[DFT (r2SCAN)] Ir2ZrSi2 (P4/nmm, No. 129): atomic volume = 15.7 A^3/atom
[DFT (r2SCAN)] IrCo2 (P-3m1, No. 164): atomic volume = 12.2 A^3/atom
[r2SCAN+rVV10] Ba5P2O2 (Ima2, No. 46): atomic volume = 30.8 A^3/atom
[r2SCAN+rVV10] EuCa3O4 (P4/mmm, No. 123): atomic volume = 14.3 A^3/atom
[DFT (r2SCAN)] Ag2Ti3 (I4/mmm, No. 139): atomic volume = 17.1 A^3/atom
[DFT (r2SCAN)] In18Sc36LiN18 (P-6m2, No. 187), no spin: atomic volume = 17.1 A^3/atom
[DFT (r2SCAN)] ThTaC2 (Pnma): atomic volume = 15.0 A^3/atom
[DFT (r2SCAN)] ordered Mg0.2Hg0.4Cd0.4Te (C2, No. 5): atomic volume = 35.0 A^3/atom
[r2SCAN+rVV10] Th5AsSe4 (Immm): atomic volume = 26.1 A^3/atom
[DFT (r2SCAN)] Rh4Fe3Si (I4/mmm, No. 139): atomic volume = 13.2 A^3/atom
[r2SCAN0] ordered Ba0.75Sr0.25O (Pm-3m, No. 221): atomic volume = 20.1 A^3/atom
[r2SCAN+rVV10] CoCd7Hg24Se32 (Cm, No. 8): atomic volume = 28.6 A^3/atom
[r2SCAN+rVV10] β-trimagnesium diarsenide (P-3m1, No. 164), no spin: atomic volume = 21.0 A^3/atom [measured: Mg3As2 (Pn-3m): volume 22.70 Å³/atom (diffraction)]
[hybrid DFT (HSE06)] NbYN2 (P63/mmc, No. 194): atomic volume = 12.0 A^3/atom
[HSE06+D3] GaB31N32 (Imm2): atomic volume = 9.0 A^3/atom
[r2SCAN+rVV10] Zr6Pd7Al16 (Fm-3m): atomic volume = 16.2 A^3/atom
[r2SCAN+U] MnZnGe2O6 (C2/c, No. 15): atomic volume = 12.3 A^3/atom
[DFT (r2SCAN)] Gd2Si (I4/mcm): atomic volume = 25.9 A^3/atom
[DFT (r2SCAN)] Ni3AlO6 (P21/m): atomic volume = 9.6 A^3/atom
[DFT (r2SCAN)] Pt3Cd2Ge (R-3m): atomic volume = 17.2 A^3/atom
[r2SCAN+U] orthorhombic perovskite calcium titanium oxide: atomic volume = 11.2 A^3/atom [measured: volume 11.18 Å³/atom (diffraction)]
[r2SCAN+rVV10] mercury hydroxyfluoride (P212121, No. 19): atomic volume = 12.4 A^3/atom [measured: volume 12.59 Å³/atom (diffraction)]
[DFT (r2SCAN)] ordered ZnSe0.2S0.8 (I-4m2, No. 119): atomic volume = 20.2 A^3/atom
[r2SCAN+rVV10] PbAgBr3 (Cmcm, No. 63): atomic volume = 27.7 A^3/atom